Simulation summary

Compound & Space group & System & observed & Method & Volume per atom [Å3/atom] \\
\hline
In₃GaSb₂As₂ & Pmm2 & - & - & PET-MAD-S 1.6 (machine-learned potential) & 30.1 \\
In2Ga & Fmmm & Fmmm order & - & DFT-LDA & 22.3 \\
Re2N3F3 & C2 & - & - & DFT (PBEsol) & 12.6 \\
In₂Al₃P₂As₃ & R3m & at 4 gigapascals & - & DFT (PBEsol) & 22.6 \\
ordered PbS₀.₂Te₀.₈ & I4/mmm & -1.5% (001) biaxial strain & - & PET-OMat-S (machine-learned potential) & 33.0 \\
PdNi & R3̄m & - & - & DFT (r2SCAN) & 13.1 \\
ScNiP & F4̄3m & - & - & DFT (r2SCAN) & 15.1 \\
Cd₄MnS₅ & R3m & - & - & DFT-LDA & 23.2 \\
TaNb₂CN₂ & Immm & +3% (001) biaxial strain & - & DFT (PBE) & 11.3 \\
Ba3Al2Si2 & Immm & +2% biaxial strain in the (010) plane & unstrained Ba3Al2Si2 (Immm): volume 29.86 Å³/atom (diffraction) & PET-OMAD-S (machine-learned potential) & 31.0 \\
ordered Sn₀.₁Ge₀.₉ & Imm2 & - & - & GFN1-xTB (tight binding) & 25.0 \\
SbTe & Fm3̄m & - & - & DFT (PBEsol) & 30.3 \\
ordered Hf₀.₅Ti₀.₅Si₂ & F222 & at 2.5 gigapascals & - & DFT (PBE) & 15.1 \\
Y₃Sc₄GaN₈ & Pmmm & uniaxial strain ε = +2% along [100] & - & PET-MAD-S 1.6 (machine-learned potential) & 12.6 \\
NiAuSn₈ & C222 & - & - & DFT (PBEsol) & 23.5 \\
cubic diamond (C) & - & at 12 gigapascals & C (Fd-3m) at ambient pressure: volume 5.67 Å³/atom (323 K, diffraction) & PET-MAD-S 1.6 (machine-learned potential) & 5.5 \\
tetragonal zircon BiVO₄ & I4₁/amd & at 9 gigapascals & BiVO4 (I41/amd) at ambient pressure: volume 14.63 Å³/atom (diffraction) & DFT (PBEsol) & 13.4 \\
PbSiBi₂ & R3m & - & - & DFT (PBE) & 37.7 \\
LuYSc₂O₆ & R32 & - & - & SevenNet-l3i5+D3(BJ) (machine-learned potential) & 12.4 \\
chalcopyrite CuGaSe₂ & I4̄2d & - & volume 21.76 Å³/atom (293 K, diffraction) & DFT (PBEsol) & 21.5 \\
SnPtTe₄ & P2/m & uniaxial strain ε = +2.4% along [010] & - & DFT (PBEsol) & 27.1 \\
Au4GaSn & R3 & - & - & PET-OMat-S (machine-learned potential) & 19.9 \\
Hf₂ZrNbO₈ & Pmm2 & uniaxial strain ε = -1.5% along [100] & - & SevenNet-l3i5 (machine-learned potential) & 11.4 \\
InGaNAs & P3m1 & +2.4% uniaxial strain along [1-100] & - & DFT (PBEsol) & 18.8 \\